At the DFT-r2SCAN level, L10 IrMn (P4/mmm) shows a maximum local magnetic moment of 3.42 μ_B, a magnetization of 0.00 T, an abs((N_↑ − N_↓)/(N_↑ + N_↓)) at E_F of 0.00 % and an energy change from FM to the most stable non-FM ordering of -184 meV per magnetic atom.

At the DFT-HSE06 level, Mn2Fe3Cr(PO4)6 (P1) shows a maximum local magnetic moment of 3.99 μ_B, a magnetization of 0.05 T and an energy change from FM to the most stable non-FM ordering of -9 meV per magnetic atom.

According to DFT-r2SCAN, TiCrMn (Amm2) has a maximum local magnetic moment of 2.54 μ_B, a magnetization of 0.00 T and an abs((N_↑ − N_↓)/(N_↑ + N_↓)) at E_F of 0.00 %.

At the DFT-r2SCAN level, CaFe2O4-type Ti2NaO4 (remark: the magnetic order is undecided) shows a maximum local magnetic moment of 0.36 μ_B, a magnetization of 0.16 T, an abs((N_↑ − N_↓)/(N_↑ + N_↓)) at E_F of 100 % and an energy change from FM to the most stable non-FM ordering of 3 meV per magnetic atom.

According to DFT-r2SCAN, MnRh4Sn6 (I-42m) (remark: the magnetic order is undecided) has a maximum local magnetic moment of 4.57 μ_B, a magnetization of 0.00 T, an abs((N_↑ − N_↓)/(N_↑ + N_↓)) at E_F of 0.00 % and an energy change from FM to the most stable non-FM ordering of -2.8 meV per magnetic atom.

According to DFT-r2SCAN, Eu3Si4P6 (P21/m) (remark: the magnetic order is undecided) has a maximum local magnetic moment of 6.86 μ_B, a magnetization of 0.86 T, an abs((N_↑ − N_↓)/(N_↑ + N_↓)) at E_F of 81 % and an energy change from FM to the most stable non-FM ordering of 2 meV per magnetic atom.

At the DFT-r2SCAN level, Ni7Mn (P4/mmm) shows a maximum local magnetic moment of 3.54 μ_B, a magnetization of 1.15 T, an abs((N_↑ − N_↓)/(N_↑ + N_↓)) at E_F of 73 % and an energy change from FM to the most stable non-FM ordering of 35 meV per magnetic atom.

According to r2SCAN+U, Ni2MgO4 (I41/amd) has a maximum local magnetic moment of 0.98 μ_B, a magnetization of 0.33 T and an energy change from FM to the most stable non-FM ordering of 4 meV per magnetic atom.

At the r2SCAN+U level, CoAs2O6 (P-31m) shows a maximum local magnetic moment of 2.67 μ_B, a magnetization of 0.00 T and an energy change from FM to the most stable non-FM ordering of -7 meV per magnetic atom. Measurements on CoAs2O6 (P-31m) find an ordered moment of 2.66 μB (for Co, low-temperature neutron powder diffraction).

At the r2SCAN+U level, V3Sr2O9 (Cc) shows a maximum local magnetic moment of 0.71 μ_B, a magnetization of 0.00 T and an energy change from FM to the most stable non-FM ordering of -4 meV per magnetic atom.

At the DFT-r2SCAN level, Fe4MnTi (F-43m) shows a maximum local magnetic moment of 3.64 μ_B, a magnetization of 1.71 T, an abs((N_↑ − N_↓)/(N_↑ + N_↓)) at E_F of 69 % and an energy change from FM to the most stable non-FM ordering of 137 meV per magnetic atom.

At the DFT-r2SCAN level, Fe2Gd2I (P63/mmc) (remark: the magnetic order is undecided) shows a maximum local magnetic moment of 7.37 μ_B, a magnetization of 1.08 T, an abs((N_↑ − N_↓)/(N_↑ + N_↓)) at E_F of 49 % and an energy change from FM to the most stable non-FM ordering of -142 meV per magnetic atom.

At the r2SCAN+U+rVV10 level, PtVO4 (Cmmm) shows a maximum local magnetic moment of 0.83 μ_B, a magnetization of 0.00 T and an energy change from FM to the most stable non-FM ordering of -17 meV per magnetic atom.

According to DFT-r2SCAN, AlSr2O4 (I4/mmm) has a maximum local magnetic moment of 0.23 μ_B, a magnetization of 0.13 T, an abs((N_↑ − N_↓)/(N_↑ + N_↓)) at E_F of 99 % and an energy change from FM to the most stable non-FM ordering of 10 meV per magnetic atom.

According to DFT-r2SCAN, Mn6YGe6 (P6/mmm) has a maximum local magnetic moment of 2.46 μ_B, a magnetization of 0.00 T, an abs((N_↑ − N_↓)/(N_↑ + N_↓)) at E_F of 0.00 % and an energy change from FM to the most stable non-FM ordering of -18 meV per magnetic atom. In the lab, Mn6YGe6 (P6/mmm) shows an ordered moment of 1.98 μB (for Mn, 2 K, neutron diffraction).

At the r2SCAN+U+rVV10 level, ferberite (ferrous tungstate) (P2/c) shows a maximum local magnetic moment of 3.44 μ_B, a magnetization of 0.00 T and an energy change from FM to the most stable non-FM ordering of -6 meV per magnetic atom. As measured, it has an ordered moment of 4.75 μB (for Fe, at 30 K, by neutron diffraction, on a powder).